Simulation summary

AgInBi2 intermetallic (Immm, orthorhombic) (-1% biaxial strain in the (001) plane) was studied in GGA-PBE, where its DOS near EF (about ±0.2 eV) equals 0.482 states/eV per atom, its average band velocity magnitude at EF equals 8.850 10⁵ m/s and its mean in-plane normal stress in the tension-positive convention equals -0.554 GPa.
Within PW91, In3Ga3As5Sb (Pm, monoclinic) (remark: doubtful: it includes the strain energy of another functional's geometry) is found to have a heat of formation of -0.25 eV per atom.
Within r²SCAN, V2Se5 (I4/mmm) (at 4 GPa) is found to have a ΔV/V0 of -8.398 %.
strontium ruthenium niobium oxide (Sr2RuNbO6) (I4/m, tetragonal) (-0.75% biaxial strain in the (001) plane) was studied in r²SCAN, where its net spin moment equals 0.10 μB per atom.
LaGdV2O8 (I-4m2) was studied in GGA-PBE, where its V/N equals 14.8 Å^3/atom.
yttrium gallium aluminum nitride (YGaAlN3) (Cm, monoclinic) was studied in MACE-MPA-0 (machine-learned potential), where its K0 equals 149 GPa.
Within PET-MAD-S 1.6 (machine-learned potential), Sn2GePb (P-4m2, tetragonal) is found to have a K0 of 43 GPa.
When BaSnO3 (Pm-3m) is measured, the smallest direct gap is 3.57 eV (cubic perovskite, single crystal, 300 K, STEM-EELS). Within LDA, cubic BaSnO3 (Pm-3m) is found to have a computed lowest direct bandgap of 0.993 eV.
When CoPd (Fm-3m) at ambient pressure is measured, the saturation moment per atom is 1.16 μB (extrapolated to 0 K and infinite field, magnetic induction). Within r²SCAN, CoPd intermetallic (R-3m, rhombohedral) (at 3 GPa) is found to have a net spin moment of 1.10 μB per atom.
ordered Si0.25Ge0.75 (P-6m2, hexagonal) (+1% uniaxial strain along [1-100]) was studied in MACE-MPA-0 (machine-learned potential), where its frequency of the lowest Γ-point optical mode (negative values denote imaginary frequencies) equals 59.53 cm^-1.
Within GGA-PBEsol, ordered GaP0.5As0.5 (Cm, monoclinic) (-1% biaxial strain in the (100) plane) is found to have a V/N of 21.0 Å^3/atom.
Within rev-vdW-DF2, GeBiSb3Te7 (P3m1, trigonal) is found to have an a of 4.325 Å, a unit cell dimension c of 23.74 Å, a calculated density of 6.651 g cm⁻³, an average nearest-neighbor distance of 3.044 Å, a minimum first-shell distance around Sb of 3.027 Å and a longest Sb–neighbour distance in the first coordination sphere of 3.197 Å.
Within LDA, Pb3SnSeTe3 (P4/mmm, tetragonal) (+1% uniaxial strain along [110]) is found to have an E_strain of 1.288 meV atom⁻¹ and a σ_uniaxial (tensile > 0) of 1.329 GPa.
Experiment gives unstrained CsPbBr3 (Pm-3m) a volume of 40.45 Å³/atom (diffraction). Within AM05, cubic CsPbBr3 (Pm-3m) (-2% biaxial strain in the (111) plane) is found to have a V/N of 41.4 Å^3/atom.
Within GGA-PBE, MgSe (P63mc) (on the lattice of MgS) (remark: without LO-TO splitting) is found to have a highest optical phonon frequency at Γ of 370 cm^-1.
A 2D form of copper nickel bromide (CuNiBr4) was studied in GGA-PBEsol, where its average nearest-neighbor distance equals 2.493 Å, its height difference Δz between the highest and lowest atoms equals 2.857 Å, its a equals 3.584 Å, its b-axis length equals 6.336 Å and its mean Cu-site bond distance (CN = 6) equals 2.550 Å.
When Mg0.5Zn0.5O (alloy, P63mc) is measured, the band gap is 4.5 eV (film). Within r²SCAN, ordered Mg0.5Zn0.5O (P3m1, trigonal) is found to have a computed electronic band gap of 2.41 eV.
Hf2Li intermetallic (I4/mmm, tetragonal) was studied in MACE-MPA-0 (machine-learned potential) (remark: doubtful: it relaxed to a cell whose proportions differ from the given one's by over 8%), where its elastic constant C44 equals 29.32 GPa, its Poisson's ratio (Voigt–Reuss–Hill average) equals 0.199, its polycrystalline longitudinal sound velocity equals 2.829 km/s, its transverse elastic wave velocity in the polycrystal equals 1.735 km/s and its ΘD (elastic) equals 203.6 K.
Within r²SCAN, pyrite-type platinum diantimonide (Pa-3, cubic) (remark: doubtful) is found to have a DOS near EF (about ±0.4 eV) of 0.127 states/eV per atom.
calcium gold nitride (Ca2AuN) (Fm-3m, cubic) was studied in WC (remark: doubtful: the gap is so narrow that the bands may be inverted), where its directionally averaged hole effective mass (harmonic mean) equals 0.235 mₑ.
ordered NbAs0.5P0.5 (Imm2, orthorhombic) (-1.5% biaxial strain in the (001) plane) was studied in GGA-PBE, where its V/N equals 16.7 Å^3/atom.
Within GGA-PBE, a 2D form of AlNbAs2Br2 (-1.6% biaxial strain in its plane) (remark: doubtful) is found to have an electron affinity of 4.88 eV.
Within r²SCAN, AlSb (I-4m2) is found to have a DOS near EF (about ±0.2 eV) of 0.361 states/eV per atom, an average band velocity magnitude at EF of 12.07 10⁵ m/s and a relative energy vs. the sphalerite-type polymorph of 370.1 meV atom⁻¹.
Ba2TiMoO6 (Fm-3m) was studied in GGA-PBE, where its V/N equals 13.3 Å^3/atom.
In4SbP3 (P-43m) (+2.4% biaxial strain in the (001) plane, other dimensions held) was studied in PET-OMat-S (machine-learned potential) (remark: without LO-TO splitting), where its highest optical phonon frequency at Γ equals 264 cm^-1.
Within GGA-PBEsol, barium mercury hydride (Ba2HgH6) (I4/mmm, tetragonal) is found to have a heat of formation of -0.33 eV per atom.
Au3Cu3Sn2 intermetallic (Amm2, orthorhombic) (+1.12% shear strain between [001] and [100]) was studied in r²SCAN, where its DOS near EF (about ±0.2 eV) equals 0.245 states/eV per atom.
Within LAK, RhCu2 intermetallic (P-3m1, trigonal) (remark: doubtful) is found to have an average band velocity magnitude at EF of 4.057 10⁵ m/s.
marcasite ferrous disulfide (Pnnm, orthorhombic) (-1% biaxial strain in the (001) plane) was studied in WC, where its computed lowest direct bandgap equals 1.399 eV.
Within PBE+D3(BJ), In4SeS3 (Pm) (remark: without LO-TO splitting) is found to have a highest optical phonon frequency at Γ of 307 cm^-1.
CoRhAl2 (P4/mmm) was studied in GGA-PBEsol, where its net spin moment equals 0.04 μB per atom.
Within PET-OMAD-S+D3(BJ) (machine-learned potential), Ga4Se3S (P3m1) is found to have a V/N of 22.2 Å^3/atom.